Calculated properties

## Tl3AsS3 in R3m, -1% biaxial strain in the (11-20) plane
GW (G0W0 from PBE) results
computed energy gap: 1.21 eV

## tiemannite (HgSe), +1.5% biaxial strain in the (001) plane
PET-OMAD-S (machine-learned potential) results
E(ε) − E(0): 1.320 meV per atom
average in-plane stress (tensile positive): 0.493 GPa

## MnSnO4 in Cmmm
PBE results
total magnetic moment per atom: 0.50 μ_B/atom

## AlB2-type NbB2 in P6/mmm, at 10 GPa
PBE results
average DOS within approximately ±0.2 eV of the Fermi level: 0.329 states/eV per atom
mean carrier speed at the Fermi energy: 8.426 10⁵ m/s
direction-averaged Drude plasma frequency: 8.626 eV
unscreened plasma energy in the basal plane: 8.512 eV
Drude plasma frequency for light polarized along c: 8.849 eV
product of resistivity and electron mean free path, averaged over directions: 5.925 10⁻¹⁶ Ω m²

## L12 TiPt3
EAM (force field) results
bulk modulus B: 220 GPa

## K2PdCl4 in P4/mmm, +1.5% biaxial strain in the (001) plane
HSE06@PBE results
computed energy gap: 2.96 eV
experiment: unstrained K2PdCl4 (P4/mmm): optical gap 1.83 eV (single crystal, 8 K, optical absorption)

## Hf2ZrTiS8, two-dimensional (2D) nanosheet
rVV10 results
EA: 5.70 eV

## Ruddlesden–Popper Sr3Ti2O7, +1% biaxial strain in the (001) plane
AM05 results
electron effective mass: 0.60 m0